Task: estimate the DFT-PBEsol result for CuAu-I ordered InGaAs2 [P-4m2].
Answer: crystal density 5.475 g cm⁻³, average nearest-neighbour interatomic distance 2.513 angstrom, unit cell dimension a 4.149 angstrom, lattice parameter c 5.892 angstrom and smallest separation between any gallium atom and another atom 2.479 angstrom

Q: What does DFT-PBEsol give for orthorhombic LiMg14Hf [Amm2, orthorhombic]?
A: The crystal density is 2.473 g cm⁻³, the average nearest-neighbour interatomic distance is 3.084 angstrom, the unit cell dimension a is 10.08 angstrom, the unit-cell parameter b is 6.394 angstrom, the lattice parameter c is 10.95 angstrom and the average Hf-site bond length (12 nearest neighbors) is 3.124 angstrom.

Q: What does DFT (r2SCAN) give for rhombohedral Rb2CdSe2O6 [R-3m, rhombohedral]?
A: The crystal density is 4.708 g cm⁻³, the average nearest-neighbour interatomic distance is 1.993 angstrom, the unit cell dimension a is 5.770 angstrom, the lattice parameter c is 19.72 angstrom and the average Rb-site bond length (9 nearest neighbors) is 3.069 angstrom.
As measured, Rb2CdSe2O6 (R-3m) has a = 5.75, c = 19.669 Å (298 K, diffraction).

Q: What does DFT-PBE give for Pb2TeS [P4/mmm]?
A: The crystal density is 8.560 g cm⁻³, the average nearest-neighbour interatomic distance is 3.251 angstrom, the unit cell dimension a is 3.776 angstrom and the average Pb-site bond length (13 nearest neighbors) is 3.469 angstrom.